DFT results

DFT-r2SCAN predicts that BaSrOSe (P4/nmm) has a formation energy of -2.61 eV per atom.
r2SCAN+rVV10 predicts that Cs₂AgBSe₄ (P1̄) has a formation energy of -0.72 eV per atom.
DFT-r2SCAN gives Nb3In (Pm-3n) a formation energy of -0.05 eV per atom.
DFT-r2SCAN predicts that Cu₃Ga₄AlO₁₂ (R3) has a formation energy of -1.63 eV per atom.
DFT-PBEsol predicts that Ba₂LaTaO₆ (Fm3̄m) has a formation energy of -3.14 eV per atom.
DFT-r2SCAN gives LuVO3 (Pnma) a formation energy of -3.27 eV per atom.
DFT-PBE gives Ag₂Te (Cmcm) a formation energy of -0.03 eV per atom. As measured, Ag2Te (P21/c) has a formation enthalpy of -37.22 kJ/mol (tabulated standard enthalpy of formation).
r2SCAN+rVV10 gives Li₄CaEuPb₂ (P4/mmm) a formation energy of -0.51 eV per atom.
DFT-r2SCAN predicts that MgSnAsP (Pna2₁) has a formation energy of -0.41 eV per atom.
DFT-r2SCAN predicts that La₂RhSiP (P4/nmm) has a formation energy of -1.34 eV per atom.
r2SCAN+rVV10 gives NaCl-type SrS a formation energy of -2.49 eV per atom. Measurements on SrS (Fm-3m) find a formation enthalpy of -108.1 kcal/mol, or -2.344 eV/atom (NaCl type).
DFT-r2SCAN predicts that CrB (I4₁/amd) has a formation energy of 0.51 eV per atom. In experiments on CrB (orthorhombic, Cmcm), the formation enthalpy is -75.4 kJ/mol.